Simulation summary

[DFT-r2SCAN] monoclinic K₂Li₄LaAcAs₄ (C2/m), -0.5% biaxial strain in the (001) plane: V/N = 25.2 Å^3/atom
[DD-RSH-CAM] tetragonal NaCdPO₄ (I-4): computed smallest direct gap = 8.415 eV
[DFT-PBEsol] monoclinic Cd₆SSe₅ (C2/m): V/N = 21.8 Å^3/atom
[DFT-HSE06] monoclinic KSeO₂F (P2₁/m), -0.8% uniaxial strain along [100]: a-axis length = 4.499 Å, length of lattice vector b = 6.123 Å, c lattice constant = 7.390 Å, D_calc = 2.904 g/cm³, mean nearest-neighbour (NN) spacing = 1.923 Å, shortest Se–neighbor distance in the first coordination shell = 1.634 Å
[DFT-r2SCAN] tetragonal InSc₃Ag₂ (P4/mmm): a-axis length = 3.446 Å, c lattice constant = 10.49 Å, D_calc = 6.204 g/cm³, mean nearest-neighbour (NN) spacing = 2.970 Å, average bond length from Sc to its 8 closest atoms = 3.000 Å
[PET-MAD-S 1.6 (machine-learned potential)] tetragonal CaPtAl (P4/nmm): VRH shear modulus G = 28.16 GPa, Hill Young's modulus E_H = 74.25 GPa, elastic stiffness constant C11 = 105.3 GPa, elastic stiffness constant C12 = 43.31 GPa, elastic stiffness constant C13 = 56.30 GPa, elastic stiffness constant C33 = 90.37 GPa
[DFT-r2SCAN] monoclinic RbKCaSnO₄ (P2/m) (remark: doubtful): hole effective mass m_h* harmonically averaged over directions = 1.429 m0
[DFT-r2SCAN] monoclinic ZnCdHgSe₂Te (Cm): formation energy from the elements = -0.53 eV atom⁻¹
[HSE12s] ZrPtNi4 (F-43m), at 2.5 GPa (remark: without LO-TO splitting): highest Γ-point phonon frequency = 378 cm^-1
[DFT-r2SCAN] tetragonal V₂W₂CN (I-4m2), on the lattice of Ti2W2CN: mean nearest-neighbour (NN) spacing = 2.059 Å, V-site bond length averaged over the 3 nearest neighbours = 2.104 Å
[MACE-MPA-0 (machine-learned potential)] cubic Zr₄GaN₃ (Pm-3m) (remark: without LO-TO splitting): highest Γ-point phonon frequency = 399 cm^-1
[r2SCAN50] cubic Rb₂TeI₆ (Fm-3m): computed band gap E_g = 3.68 eV; vs experiment: Rb2TeI6 (P4/mnc): optical gap 1.43 eV (optical)
[DFT-r2SCAN] tetragonal PtV₂Si₂ (P4/mbm), on the lattice of PtNi2Si2: mean nearest-neighbour (NN) spacing = 2.376 Å, V-site bond length averaged over the 13 nearest neighbours = 2.654 Å
[HSE06+BSE] trigonal Na₃ClBr₂ (P-3m1): electron–hole binding energy of the lowest direct excitonic state = 0.836 eV, photon energy of the first optically allowed exciton resonance = 4.567 eV, refractive index at 589 nm including excitonic effects = 1.851
[MEAM (force field)] tetragonal MoPt₄ (I4/m), +1% biaxial strain in the (001) plane, other dimensions held: energy relative to the unstrained structure = 5.282 meV/atom, average in-plane stress (σ_xx + σ_yy)/2 (tensile > 0) = 5.489 GPa
[PET-OMat-S (machine-learned potential)] orthorhombic MnHgS₂ (Pmc2₁) (remark: not the ground state): V/N = 24.3 Å^3/atom